* Ti2NbCN2 (I4/mmm): DFT (PBEsol) cell volume per atom 9.9 Å^3/atom
* Si2SO3 (C2): MACE-MPA-0 (machine-learned potential) cell volume per atom 16.5 Å^3/atom
* ZrNb2Te6 (C2/m): r²SCAN+D3(BJ) cell volume per atom 27.6 Å^3/atom
* Pu2O2S (P-3m1): DFT (PBEsol) cell volume per atom 16.5 Å^3/atom [measured: volume = 18.13 Å³/atom (diffraction)]
* Bi4Te4SO (P2/m): HSE06+D3(BJ) cell volume per atom 27.5 Å^3/atom
* BaSr2Te2S (C2/c): MACE-MPA-0 (machine-learned potential) cell volume per atom 36.8 Å^3/atom
* Ti3Ru3Ir2PtSn3 (Imm2): MACE-MPA-0 (machine-learned potential) cell volume per atom 15.8 Å^3/atom
* W5Ag2 (C2/m): PET-MAD-S 1.6 (machine-learned potential) cell volume per atom 16.3 Å^3/atom
* ordered Ge0.5Sn0.5Se0.125S0.125Te0.75 (I4mm): PET-OMat-S (machine-learned potential) cell volume per atom 29.0 Å^3/atom
* HfTi2Se (Cmcm): DFT (PBEsol) cell volume per atom 16.9 Å^3/atom
* Ta3V2C5 (C2/m): DFT (PBEsol) cell volume per atom 10.2 Å^3/atom
* YTiCu3Pd3 (Pm): DFT (PBEsol) cell volume per atom 14.9 Å^3/atom